Simulation summary

crystal  space group  system  functional  remark  result  experiment
tetragonal ZrNi2P2  I4/mmm, tetragonal  -  PBEsol  -  calculated electronic band gap 0.00 eV  -
elpasolite K2NaScF6  -  -  r²SCAN  without LO-TO splitting  top zone-centre optical mode 540 1/cm  -
monoclinic GaAlS3  Cc, monoclinic  -  r²SCAN+rVV10  -  D_calc 2.99 g/cm3; ΔE vs. competing phases 15 meV per atom; atomisation energy per atom 4.23 eV/atom  -
1T-NbS2  -  -  optB86b-vdW  -  heat of formation -1.11 eV/atom  NbS2 (phase not stated): formation enthalpy -356 kJ/mol, or -1.23 eV/atom (298.15 K)
cubic MgPtAl  F-43m, cubic  -  r²SCAN  -  D_calc 7.39 g/cm3; ΔE vs. competing phases 141 meV per atom; atomisation energy per atom 4.44 eV/atom; N(EF) 0.43 per eV per atom  -
tetragonal Bi2OS2  P4/nmm, tetragonal  start: r²SCAN  G0W0 from r²SCAN  -  lowest direct r2SCAN+G0W0 bandgap 1.35 eV; offset of the smallest direct gap above the band gap in G0W0 starting from r2SCAN 0.00 eV  optical gap 0.99 eV (from a Tauc plot that assumes a direct transition, at an unstated temperature, by diffuse reflectance, on a powder)
tetragonal TlPSe2S  P42/mnm, tetragonal  -  r²SCAN+rVV10  -  D_calc 5.02 g/cm3; ΔE vs. competing phases 83 meV per atom; atomisation energy per atom 3.11 eV/atom  -
defect chalcopyrite ZnIn2Se4  -  temperature: 300, bands: hse06, carriers: holes, doping: 19  derived from HSE06 and from r²SCAN's bands fitted to HSE06's (with spin-orbit coupling)  -  calculated band gap including spin-orbit coupling 1.82 eV  band gap 1.82 eV (defect chalcopyrite, photoelectric)
YbTh(PO4)2  Pc  -  r²SCAN  -  D_calc 6.77 g/cm3; ΔE vs. competing phases 2 meV per atom; atomisation energy per atom 6.30 eV/atom  -
tetragonal Y2VO4(PO4)  I-4m2, tetragonal  -  r²SCAN  -  calculated minimum vertical gap between the valence and conduction bands 3.43 eV  -
tetragonal CsCaHCl2  P4/mmm, tetragonal  -  the Bethe-Salpeter equation (on r²SCAN's bands)  -  BSE binding energy of the lowest singlet exciton 1.272 eV; energy offset ΔE of the lowest optically bright exciton from the lowest singlet state 0.000 meV; offset above S1 of the lowest singlet exciton that is not optically dark 0.000 meV; total oscillator strength of the lowest bright exciton 2.44 per nm³; lowest bright exciton oscillator strength for optimally polarised light 3.7 per nm³; ΔEST 443.7 meV  -
trigonal Nb2NSe2  P-3m1, trigonal  -  r²SCAN+D4  -  heat of formation -1.08 eV/atom  -
rhombohedral Li7P2Cl  R3m, rhombohedral  -  r²SCAN  -  calculated electronic band gap 1.59 eV  -
NaCuTe  P4/nmm  -  r²SCAN with spin-orbit coupling  -  E_inv (r2SCAN, negative for inverted bands) 1.13 eV  -
cubic Ni3Zn  Pm-3m, cubic  -  r²SCAN  -  heat of formation -0.10 eV/atom  -
IrSn2  Fm-3m  -  r²SCAN  -  electrical resistivity of a square nanowire 8 nm wide at room temperature (r2SCAN) 28.0 μΩ-cm  -
tetragonal ZnNi(CN)4  P42/mmc, tetragonal  -  r²SCAN  -  magnetization M 0.00 μB/atom  -
tetragonal TlCuSe2  P-4m2, tetragonal  -  r²SCAN+rVV10  -  D_calc 6.99 g/cm3; ΔE vs. competing phases 16 meV per atom; atomisation energy per atom 3.25 eV/atom; N(EF) 0.08 per eV per atom  TlCuSe2 (chalcopyrite, L.T., I-42d): density 7.11 g/cm³
TaNbC2  P63/mmc  -  PBEsol  -  phonon contribution to the resistivity at room temperature along the best-conducting axis 27.01 μΩ-cm; resistivity anisotropy ρ_max/ρ_min 1.28; square-wire resistivity ρ (w = 8 nm, T = 300 K) 49.9 μΩ-cm  -
rhombohedral CaZr(BO3)2  R-3c, rhombohedral  -  r²SCAN+rVV10  -  D_calc 3.64 g/cm3; ΔE vs. competing phases 28 meV per atom; atomisation energy per atom 6.98 eV/atom  -
tetragonal Sc2TcAg2  I4/mmm, tetragonal  -  r²SCAN  -  magnetization M 0.00 μB/atom  -
half-Heusler MgCuBi  -  -  r²SCAN  -  magnetization M 0.00 μB/atom  -
monoclinic CsTlCl2  Pm, monoclinic  -  r²SCAN, averaged at 300 K  -  avg. mh* 0.784 m_e  -
trigonal Ba3ZnNb2O9  P-3m1, trigonal  -  r²SCAN  -  electronic dielectric constant 4.73; min. optical phonon freq. (Γ point) 96 1/cm; max. Gamma-point phonon frequency (incl. LO/TO splitting) 787 1/cm; mean wavenumber of the polar vibrational modes 146 1/cm  -